{"compound": "Cu2In2Se3S", "space_group": "No. 5", "method": "r2SCAN+rVV10", "atomic volume [Å3/atom]": 23}
{"compound": "TlHClF", "space_group": "No. 46", "method": "HSE06+D3", "atomic volume [Å3/atom]": 21}
{"compound": "ScHf2N3", "space_group": "No. 164", "method": "r2SCAN+rVV10", "atomic volume [Å3/atom]": 11}
{"compound": "MgMo2O7", "space_group": "No. 13", "method": "r2SCAN+U", "atomic volume [Å3/atom]": 15, "lab value": "MgMo2O7 (P21/c): volume 15.68 Å³/atom (diffraction)"}
{"compound": "monoclinic Ga2S3", "space_group": "No. 9", "method": "r2SCAN+rVV10", "atomic volume [Å3/atom]": 21, "lab value": "volume 21.34 Å³/atom (294 K, diffraction)"}
{"compound": "Tl4SiS4", "space_group": "Cc", "method": "HSEsol", "atomic volume [Å3/atom]": 27}
{"compound": "Zr8C5", "space_group": "No. 166", "method": "r2SCAN meta-GGA", "atomic volume [Å3/atom]": 16}
{"compound": "marcasite-type NiSe2", "space_group": "No. 58", "method": "r2SCAN meta-GGA", "atomic volume [Å3/atom]": 19, "lab value": "NiSe2 (Pa-3): volume 17.67 Å³/atom (diffraction)"}
{"compound": "KBi5S8", "space_group": "No. 8", "method": "r2SCAN+rVV10", "atomic volume [Å3/atom]": 28}
{"compound": "Nb3C", "space_group": "No. 59", "method": "r2SCAN meta-GGA", "atomic volume [Å3/atom]": 15}
{"compound": "MgZn4S5", "space_group": "No. 156", "method": "r2SCAN meta-GGA", "atomic volume [Å3/atom]": 20}
{"compound": "Cs2SmF5", "space_group": "No. 62", "method": "r2SCAN+rVV10", "atomic volume [Å3/atom]": 21}
{"compound": "Ag2InAlO4", "space_group": "No. 164", "method": "r2SCAN meta-GGA", "atomic volume [Å3/atom]": 13}
{"compound": "rock-salt PbSe", "method": "HSE06 hybrid DFT", "atomic volume [Å3/atom]": 29, "lab value": "volume 28.67 Å³/atom (298 K, diffraction)"}
{"compound": "Mg3CdS4", "space_group": "No. 215", "method": "r2SCAN meta-GGA", "atomic volume [Å3/atom]": 23}
{"compound": "LiHfGe2", "space_group": "No. 129", "method": "r2SCAN meta-GGA", "atomic volume [Å3/atom]": 17}